Calculated properties

CsKGe2P2 in P3m1
functional: PET-OMat-S (machine-learned potential)
cell volume per atom: 27.8 Å3/atom

CaAgSb in Pnma, orthorhombic
functional: HSE06 hybrid DFT
cell volume per atom: 25.2 Å3/atom
observed: volume 24.75 Å³/atom (diffraction)

VMo8 in I4/mmm, tetragonal
functional: DFT-LDA
cell volume per atom: 14.8 Å3/atom

spinel MgTi2O4, under uniaxial strain of -2.4% in the [111] direction
functional: r2SCAN meta-GGA
cell volume per atom: 10.7 Å3/atom

Ag2HfS2Se in C2/m, +2% uniaxial strain along [010]
functional: PET-OMat-S (machine-learned potential)
cell volume per atom: 23.8 Å3/atom

Mg2InSbO6 in R3, rhombohedral, under uniaxial strain of +1% in the [0001] direction
functional: r2SCAN meta-GGA
cell volume per atom: 11.3 Å3/atom

Cs2PdS2 in Cmc21, orthorhombic
functional: PET-OMat-S (machine-learned potential)
cell volume per atom: 31.0 Å3/atom

LuHfZr2N4 in P2/m, monoclinic
functional: r2SCAN meta-GGA
cell volume per atom: 12.2 Å3/atom

W2AuSe4 in Fd-3m, cubic
functional: r2SCAN meta-GGA
remark: doubtful: the cells may be in different spin or electronic states, so their differences needn't come from the stated change
cell volume per atom: 21.7 Å3/atom

TaNi6As in P4/mmm, tetragonal
functional: MACE-MPA-0 (machine-learned potential)
cell volume per atom: 12.1 Å3/atom

Pb2Zn3S5 in R3m, rhombohedral, at 4.5 GPa
functional: HSE06 hybrid DFT
cell volume per atom: 23.2 Å3/atom

CaFe2O4-type CaGa2O4
functional: r2SCAN meta-GGA
cell volume per atom: 10.3 Å3/atom
observed: CaGa2O4 (P21/c): volume 13.29 Å³/atom (diffraction)

Fe5GaAl2 in P42/mmc, tetragonal
functional: PET-OMat-S (machine-learned potential)
cell volume per atom: 11.8 Å3/atom

W2CoPtSi2 in R-3m, rhombohedral
functional: HSE06 hybrid DFT
cell volume per atom: 15.9 Å3/atom

L12 FePd3 in Pm-3m, cubic, at 7.5 GPa
functional: DFT-LDA
cell volume per atom: 13.2 Å3/atom

ordered LuW0.5Mo0.5 in P4mm, tetragonal, -3% biaxial strain parallel to (100)
functional: DFT (PBEsol)
cell volume per atom: 19.8 Å3/atom